Within r2SCAN+rVV10, BN (P-6m2) (+1% biaxial strain in the (0001) plane) (remark: without LO-TO splitting) is found to have a top optical phonon of 1312 cm⁻¹. As measured, unstrained BN (hexagonal, AA' stacking, P63/mmc) has a highest zone-centre phonon of 1366 cm⁻¹ (Raman spectroscopy).
CoNi3GeSi (P3m1, #156) was studied in PET-OMat-S (machine-learned potential) (remark: without LO-TO splitting), where its top optical phonon equals 364 cm⁻¹.
Within optB88-vdW, YCd3 (Fm-3m) (at 2 GPa) (remark: without LO-TO splitting) is found to have a top optical phonon of 155 cm⁻¹.
Within PET-OMat-S (machine-learned potential), WMoO5 (Amm2) (remark: without LO-TO splitting) is found to have a top optical phonon of 828 cm⁻¹.